| crystal | space group | system | method | result | experimental value |
|---|---|---|---|---|---|
| In3P2As | Cm | - | r²SCAN | lattice constant a 15.65 Å; lattice constant b 4.217 Å; lattice constant c 10.06 Å; β of the conventional cell 105.7 ° | - |
| Pt4Te7S | P3 | Bi substituting for Te (site 2 of 3), 1 in 21 | r2SCAN+D3(BJ) | lattice constant a 7.979 Å; lattice constant c 5.268 Å; mean distance from the doped site to its 3 nearest neighbours 2.758 Å; change in volume per atom 0.288 % | - |
| ordered Si₀.₈₇₅Ge₀.₁₂₅ | P4̄3m | - | r²SCAN | lattice constant a 5.476 Å | - |
| Ge7Si5 | Cm | P substituting for Si (site 1 of 5), 10% P | PBE | lattice constant a 17.17 Å; lattice constant b 4.023 Å; lattice constant c 7.993 Å; mean distance from the doped site to its 4 nearest neighbours 2.414 Å; change in volume per atom -0.053 % | - |
| spinel nickel germanate | - | gallium replacing germanium (Ga_Ge), 1 of 4 replaced | PBEsol | lattice constant a 8.192 Å; mean distance from the doped site to its 4 nearest neighbours 1.880 Å; change in volume per atom -0.258 % | - |
| Mg₂SnSiN₄ | C2 | germanium replacing silicon (Ge_Si), 1 of 4 replaced | PBEsol | lattice constant a 10.10 Å; lattice constant b 4.725 Å; lattice constant c 9.352 Å; mean distance from the doped site to its 4 nearest neighbours 1.873 Å; change in volume per atom 1.277 % | - |
| zinc-blende Si₀.₅Ge₀.₅ | F4̄3m | antimony replacing germanium (Sb_Ge), 1 of 16 replaced | PBEsol | lattice constant a 5.561 Å; mean distance from the doped site to its 4 nearest neighbours 2.581 Å; change in volume per atom 1.209 % | - |
| Ga₄TeSe₂S | P3m1 | - | PBE+D3(BJ) | lattice constant a 3.824 Å; lattice constant c 15.91 Å | - |
| MgSnSTe | R3m | As substituting for S, 1 in 13 | LDA | lattice constant a 4.054 Å; lattice constant c 20.26 Å; mean distance from the doped site to its 3 nearest neighbours 2.725 Å; change in volume per atom 0.015 % | - |
| alpha-cristobalite silica | P4₁2₁2 | - | PBEsol | lattice constant a 5.031 Å; lattice constant c 7.015 Å; density 2.247 g/cm³; mean distance to the nearest neighbour 1.619 Å; shortest distance between two atoms 1.619 Å | a = 4.97, c = 6.93 Å (α-cristobalite, 298 K), density 2.26 g/cm³ (cristobalite, X-ray density, phase in fly ash sintered at 1200 C, X-ray diffraction) |
| Mg₂CdZn₃O₆ | P3m1 | aluminum replacing zinc (Al_Zn) (site 1 of 3), 1 of 9 replaced | PBEsol | lattice constant a 3.291 Å; lattice constant c 15.99 Å; mean distance from the doped site to its 4 nearest neighbours 1.803 Å; change in volume per atom -0.244 % | - |
| iron indium sulfide | I4₁/amd | silver replacing iron (Ag_Fe), 1 of 4 replaced | PBE | lattice constant a 7.594 Å; lattice constant c 10.74 Å; mean distance from the doped site to its 4 nearest neighbours 2.517 Å; change in volume per atom 1.993 % | - |
| AlBNP | P3m1 | germanium replacing aluminum (Ge_Al), 1 of 9 replaced | PBE+D3(BJ) | lattice constant a 3.161 Å; lattice constant c 6.381 Å; mean distance from the doped site to its 3 nearest neighbours 1.812 Å; change in volume per atom -1.339 % | - |
| TaPt₂S₄Se₂ | P3̄m1 | - | PBE+D3(BJ) | lattice constant a 3.549 Å; lattice constant c 15.78 Å | - |
| CaBeTiPb₂ | P4/nmm | - | PBE | lattice constant a 4.488 Å; lattice constant c 11.72 Å; density 7.192 g/cm³; mean distance to the nearest neighbour 2.786 Å; shortest distance between two atoms 2.465 Å | - |
| GaAlAsSb | Pmm2 | under -3% of biaxial strain in the (001) plane ({001} on the underlying tetragonal axes) | PBE | lattice constant a 4.103 Å; lattice constant b 4.110 Å; lattice constant c 6.139 Å | - |
| Cd₂Zn₃Se₂Te₃ | R3m | phosphorus replacing tellurium (P_Te) (next to 1 Cd and 3 Zn), 11.1% P-doped | PBE | lattice constant a 4.299 Å; mean distance from the doped site to its 4 nearest neighbours 2.386 Å; change in volume per atom -3.049 % | - |
| ordered Sn₀.₄Si₀.₆C | Cm | - | PBE | lattice constant a 10.87 Å; lattice constant b 3.282 Å; lattice constant c 8.097 Å | - |
| gallium phosphide | R3̄m | - | PBEsol | lattice constant a 3.829 Å; lattice constant c 19.07 Å | - |
| ordered GaSe₀.₇₅S₀.₂₅ | P3m1 | silicon replacing gallium (Si_Ga) (site 3 of 4), 1 of 16 replaced | PBE+D3(BJ) | lattice constant a 3.747 Å; lattice constant c 15.64 Å; mean distance from the doped site to its 4 nearest neighbours 2.394 Å; change in volume per atom -0.256 % | - |
| Ti₄S₂Se₃Te₃ | P3m1 | - | r2SCAN+rVV10 | lattice constant a 3.536 Å; lattice constant c 26.19 Å | - |
| ZrSn3Te8 | R-3m | - | PBEsol | lattice constant a 8.069 Å; lattice constant c 19.76 Å | - |
| KInSn | F4̄3m | germanium replacing indium (Ge_In), 1 of 8 replaced | PBEsol | lattice constant a 7.265 Å; mean distance from the doped site to its 4 nearest neighbours 3.123 Å; change in volume per atom -0.070 % | - |
| HfZrTiN₃ | Imm2 | - | PBEsol | lattice constant a 3.135 Å; lattice constant b 4.441 Å; lattice constant c 9.396 Å; density 9.130 g/cm³; mean distance to the nearest neighbour 2.187 Å; shortest distance between two atoms 2.176 Å | - |
| rock-salt zirconium carbide | Fm3̄m | - | PBE | lattice constant a 4.710 Å; density 6.562 g/cm³; mean distance to the nearest neighbour 2.355 Å; mean distance from Zr to its 6 nearest neighbours 2.355 Å | a = 4.685 Å, density 6.73 g/cm³ (cubic, 293 K) |
| Hf₂ZrCN₂ | P3m1 | - | r²SCAN | lattice constant a 3.249 Å; lattice constant c 7.943 Å | - |
| β-tungsten disilicide | - | - | PBEsol | lattice constant a 4.582 Å; lattice constant c 6.611 Å | a = 4.614, c = 6.414 Å (hexagonal) |
| ilmenite TiFeO₃ | - | - | PBEsol | lattice constant a 5.024 Å; lattice constant c 13.88 Å | a = 5.086, c = 14.077 Å (powder X-ray diffraction) |
| cubic perovskite cesium magnesium fluoride | - | indium replacing magnesium (In_Mg), 25% In-doped | r²SCAN | lattice constant a 4.290 Å; mean distance from the doped site to its 6 nearest neighbours 2.327 Å; change in volume per atom 7.694 % | - |
| Sr₂Zr₂Ir₄Ga | C2/m | hafnium replacing zirconium (Hf_Zr), 25% Hf-doped | PBE | lattice constant a 11.13 Å; lattice constant b 4.189 Å; lattice constant c 8.660 Å; mean distance from the doped site to its 5 nearest neighbours 2.752 Å; change in volume per atom -0.158 % | - |
| α-tin monoxide | P4/nmm | nitrogen replacing oxygen (N_O), 1 of 16 replaced | r2SCAN+D3(BJ) | lattice constant a 3.779 Å; lattice constant c 4.747 Å; mean distance from the doped site to its 4 nearest neighbours 2.154 Å; change in volume per atom -1.583 % | - |
| Ru7Ir3 | P3m1 | Mn substituting for Ru (site 6 of 7), 4.76% Mn | PBEsol | lattice constant a 2.697 Å; lattice constant c 21.37 Å; mean distance from the doped site to its 12 nearest neighbours 2.637 Å; change in volume per atom -0.622 % | - |